Simulation summary

- Mn2Co3Ir (P3m1): r²SCAN net spin moment 0.90 μ_B/atom
- Fe2CoGe (P4/mmm): r²SCAN net spin moment 1.81 μ_B/atom [experiment: Fe2CoGe (F-43m): saturation moment per atom 1.35 μB (polycrystal, 5 K, SQUID magnetometry at 5 T)]
- In₃WN₅ (Pnma): r²SCAN net spin moment 0.00 μ_B/atom
- Na3Os2Sb5 (P-1): r²SCAN net spin moment 0.00 μ_B/atom
- TiRuTeO₇ (C2): r²SCAN+rVV10 net spin moment 0.00 μ_B/atom
- Ca₂Sn (P6̄2m): r²SCAN net spin moment 0.00 μ_B/atom
- Fe₇Ta₃O₁₈ (P312): r²SCAN (remark: the magnetic order is undecided) net spin moment 0.18 μ_B/atom
- Cs2MgGe4 (F-43m): r²SCAN net spin moment 0.00 μ_B/atom
- GdFe₃Si₂ (P6₃/mmc): r²SCAN net spin moment 0.21 μ_B/atom
- MnGa₃O₆ (P1): r²SCAN+U net spin moment 0.00 μ_B/atom
- RbAg(NO₃)F (Pnn2): r²SCAN net spin moment 0.00 μ_B/atom
- Ba2MoN2 (P63/m): r²SCAN+rVV10 (remark: the magnetic order is undecided) net spin moment 0.04 μ_B/atom
- Ti₂AuZnSb₃ (C2): r²SCAN+rVV10 (remark: the magnetic order is undecided) net spin moment 0.03 μ_B/atom
- SnAs₂O₅ (C2/c): r²SCAN+rVV10 net spin moment 0.00 μ_B/atom
- SrMg₂O₃ (Pmmn): r²SCAN net spin moment 0.00 μ_B/atom
- BiNi₂AlO₆ (R3): r²SCAN+U+rVV10 net spin moment 0.00 μ_B/atom
- TcNiSi₂ (P4/nmm): r²SCAN net spin moment 0.00 μ_B/atom
- Nb₃P₄ (C2/m): r²SCAN+rVV10 net spin moment 0.00 μ_B/atom
- CuPdTe3 (P21/m): r²SCAN+rVV10 net spin moment 0.00 μ_B/atom
- Ti₂GeO₂ (P1): r²SCAN (remark: the magnetic order is undecided) net spin moment 0.01 μ_B/atom
- In3B4 (C2/m): r²SCAN net spin moment 0.00 μ_B/atom
- SiP₂N₄S (P1̄): r²SCAN+rVV10 net spin moment 0.00 μ_B/atom
- Mg₂CdFeSb₈O₂₄ (Pmmm): r²SCAN+U net spin moment 0.00 μ_B/atom
- SrSi₆ (Cmcm): r²SCAN net spin moment 0.00 μ_B/atom
- YCu3O3 (P2/c): HSE06 net spin moment 0.00 μ_B/atom
- Y₂CuHfO₆ (Pc): r²SCAN net spin moment 0.00 μ_B/atom
- AgNbSiS4 (P-1): r²SCAN+rVV10 net spin moment 0.00 μ_B/atom
- In₂O (P6₂22): r²SCAN net spin moment 0.00 μ_B/atom
- Cu₂Hg₂SnO₅ (C2/c): r²SCAN+rVV10 net spin moment 0.00 μ_B/atom
- Cu₅Co₄Se₈ (P4̄m2): r²SCAN net spin moment 0.17 μ_B/atom
- InGeSb (P3): r²SCAN+rVV10 net spin moment 0.00 μ_B/atom
- Ag₂NbO₃ (Pmma): r²SCAN net spin moment 0.00 μ_B/atom